Computed values

[DFT (PBEsol)] rhombohedral Zr₃Si₃N₈ (R3, No. 146), -1.2% biaxial strain in the (0001) plane: V/N = 11 Å3/atom
[PET-MAD-S 1.6+D3(BJ) (machine-learned potential)] CuAu-ordered AlGaN₂, -1% biaxial strain in the (001) plane: V/N = 11 Å3/atom
[rev-vdW-DF2] CdI2-type FeI₂, +2% biaxial strain in the (0001) plane: V/N = 31 Å3/atom
[DFT (PBEsol)] monoclinic SnGe₃S₄ (C2/m, No. 12), -2% biaxial strain in the (001) plane: V/N = 20 Å3/atom
[SevenNet-l3i5 (machine-learned potential)] rhombohedral Mg₂HgZn₂Te₅ (R3m, No. 160), R3m order with 12% unlike pairs: V/N = 33 Å3/atom
[WC] tetragonal VWO₅ (I4mm, No. 107): V/N = 16 Å3/atom
[PET-OMat-S (machine-learned potential)] D019 Ti3Sn (P63/mmc): V/N = 18 Å3/atom
[DFT-LDA] rhombohedral CsNaCl₂ (R-3m, No. 166), -1.5% biaxial strain in the (0001) plane: V/N = 28 Å3/atom
[DFT (PBE)] orthorhombic MgGaAlO₄ (Imma, No. 74), -1% biaxial strain in the (001) plane: V/N = 10 Å3/atom
[PET-MAD-S 1.6 (machine-learned potential)] CuPt-ordered Ga₂PAs: V/N = 21 Å3/atom
[DFT (PBEsol)] tetragonal Mn₂PtNi₉ (P4/mmm, No. 123): V/N = 11 Å3/atom
[PET-OMat-S+D3(BJ) (machine-learned potential)] trigonal V₂Sn₂S₇Se (P3m1, No. 156), -1% uniaxial strain along [11-20]: V/N = 20 Å3/atom
[r2SCAN meta-GGA] L12 FePd3 (Pm-3m): V/N = 14 Å3/atom
[MACE-MPA-0 (machine-learned potential)] monoclinic Pt₃IrGeSi₃ (Pm, No. 6), at 16 GPa: V/N = 14 Å3/atom
[DFT-LDA] orthorhombic YScPt₂Ga₁₀ (Pmmm, No. 47): V/N = 17 Å3/atom
[DFT-LDA] trigonal AlB₃N₂Sb₂ (P3m1, No. 156): V/N = 14 Å3/atom
[PBE+D3(BJ)-ATM] zincblende GaN (F-43m, No. 216), -2.4% biaxial strain in the (001) plane: V/N = 11 Å3/atom; vs experimental value: unstrained GaN (P63mc): volume 11.52 Å³/atom (diffraction)
[DFT (PBE)] cubic Tl₂SnCl₆ (Fm-3m, No. 225): V/N = 30 Å3/atom; vs experimental value: volume 27.53 Å³/atom (diffraction)
[DFT (PBEsol)] Ti3WGe8 (Amm2): V/N = 16 Å3/atom
[DFT (PBEsol)] tetragonal CeMo₂CSi₂ (P4/mmm, No. 123), +0.5% biaxial strain in the (110) plane: V/N = 16 Å3/atom
[r2SCAN meta-GGA] trigonal CdZnO₂ (P3m1, No. 156): V/N = 14 Å3/atom
[PBE+D3(BJ)] hexagonal Mo₃ReS₈ (P-6m2, No. 187): V/N = 17 Å3/atom
[DFT (PBE)] orthorhombic ScPb₂TaO₆ (Amm2, No. 38), +2% biaxial strain in the (001) plane: V/N = 15 Å3/atom
[r²SCAN+SOC] pyrochlore Hg₂Nb₂O₇, +1% biaxial strain in the (001) plane: V/N = 13 Å3/atom